{"compound": "ZrGeTe", "space_group": "P4/nmm, no. 129", "method": "r²SCAN+D4", "E_f [eV atom⁻¹]": -0.91}
{"compound": "PdPb₂", "space_group": "Fm3̄m, no. 225", "method": "DFT (PBEsol)", "E_f [eV atom⁻¹]": -0.16}
{"compound": "CaMg2Sb2", "space_group": "P-3m1", "method": "r2SCAN meta-GGA", "atomic volume [Å3/atom]": 28.5, "experiment": "volume 28.51 Å³/atom (diffraction)"}
{"compound": "B2 ScRh", "space_group": "Pm3̄m, no. 221", "method": "r2SCAN meta-GGA", "r2SCAN electron-phonon resistivity at 300 K in the lowest-resistivity direction [uOhm cm]": 3.64, "ρ_max/ρ_min over crystal directions in r2SCAN": 1, "phonon contribution to the resistivity at 77 K (Ziman formula, r2SCAN meta-GGA) [uOhm cm]": 0.52, "temperature coefficient of the phonon-limited resistivity at 300 K in r2SCAN [% per K]": 0.37, "Drude scattering time τ at 300 K [fs]": 65.6, "plasma energy ħω_p (r2SCAN) [eV]": 4.53}
{"compound": "CsPd₄P₃", "space_group": "P4/mmm, no. 123", "method": "DFT (PBEsol)", "electron-phonon resistivity at 300 K along the direction of highest conductivity [uOhm cm]": 31.18, "resistivity anisotropy ρ_max/ρ_min": 16.78, "line resistivity at 8 nm linewidth and 300 K (square cross-section) [uOhm cm]": 38.5}
{"compound": "potassium tetracyanopalladate(II)", "space_group": "C2/m, no. 12", "method": "HSE06 hybrid DFT", "clamped-ion dielectric permittivity ε(∞)": 2.25, "lowest zone-center optical phonon frequency [1/cm]": 53, "highest Γ-point phonon frequency including LO–TO splitting [1/cm]": 2264}
{"compound": "AcTe₂", "space_group": "P4/nmm, no. 129", "method": "r²SCAN+rVV10", "E_f [eV atom⁻¹]": -1.68}
{"compound": "CaInBr₃", "space_group": "Cmcm, no. 63", "method": "r2SCAN meta-GGA", "clamped-ion dielectric permittivity ε(∞)": 3.92, "lowest optical phonon frequency [1/cm]": 18, "highest vibrational frequency [1/cm]": 243}
{"compound": "RbBiTe₂", "space_group": "R3̄m, no. 166", "method": "r2SCAN meta-GGA", "E_f [eV atom⁻¹]": -0.73}
{"compound": "maslovite (BiPtTe)", "method": "r2SCAN meta-GGA", "total magnetic moment per atom [μ_B/atom]": 0.00}
{"compound": "In₂GaAlP₄", "space_group": "I4̄, no. 82", "method": "r2SCAN meta-GGA", "atomic volume [Å3/atom]": 22.9}
{"compound": "WNiP2", "space_group": "P63/mmc", "system": "(0001) surface, no spin", "method": "r2SCAN meta-GGA", "E_surf [J/m^2]": 1.86}
{"compound": "2H-molybdenum diselenide", "method": "r²SCAN+D4", "electron density-of-states effective mass [mₑ]": 3.56, "smallest vertical gap to the next band up among states near the conduction band edge [eV]": 0.00, "smallest principal value of the conduction-band effective mass tensor [mₑ]": 0.62, "effective electron mass mn* in the direction of largest mass [mₑ]": 1.27, "energy separation to the next conduction band at the CBM [eV]": 0.69, "hole DOS mass [mₑ]": 0.91, "experiment": "MoSe2 (P63/mmc): electron mass 0.8 m_e (monolayer)"}
{"compound": "K₃Na₂LiSb₂", "space_group": "P6₃/mmc, no. 194", "method": "r²SCAN+rVV10", "E_f [eV atom⁻¹]": -0.52}
{"compound": "CsTaI6", "space_group": "R-3", "method": "HSE06 hybrid DFT", "calculated smallest direct band-gap energy Eg,dir [eV]": 1.98}
{"compound": "Y₂O₂IBr", "space_group": "R3m, no. 160", "method": "r²SCAN+rVV10", "atomic volume [Å3/atom]": 22.1}
{"compound": "cadmium silicon phosphide", "space_group": "I4̄2d, no. 122", "method": "evGW0 from r²SCAN", "lowest direct quasiparticle bandgap at the evGW₀ level [eV]": 2.22, "experiment": "smallest direct gap 2.71 eV (300 K, reflectance spectra)"}
{"compound": "LiTbCr2O8", "space_group": "P-4n2", "method": "r2SCAN meta-GGA", "E_f [eV atom⁻¹]": -2.39}
{"compound": "LaPaO₄", "space_group": "R3̄m, no. 166", "method": "HSE06 hybrid DFT", "calculated bandgap energy [eV]": 4.98}
{"compound": "Cs₂SnGeBr₆", "space_group": "P2₁/m, no. 11", "method": "r2SCAN meta-GGA", "calculated bandgap energy [eV]": 3.58, "experiment": "Cs2SnGeBr6 (alloy, Pm-3m): band gap 1.9 eV (diffuse reflectance)"}
{"compound": "Na₂CrSe₂", "space_group": "Ibam, no. 72", "method": "r²SCAN+rVV10", "electron band mass [mₑ]": 4.36}
{"compound": "BiScBr₆", "space_group": "R3, no. 146", "system": "temperature: 300, bands: hse06, carriers: holes, doping: 19", "method": "strained cells' stresses (r²SCAN+rVV10)", "longitudinal elastic modulus (AMSET input) [GPa]": 24}
{"compound": "SrCa₂C₃S", "space_group": "P2₁, no. 4", "method": "r2SCAN meta-GGA", "E_f [eV atom⁻¹]": -0.82}
{"compound": "Ba₂Zn₂Sb₃", "space_group": "I4/mmm, no. 139", "method": "r²SCAN+rVV10", "E_f [eV atom⁻¹]": -0.73}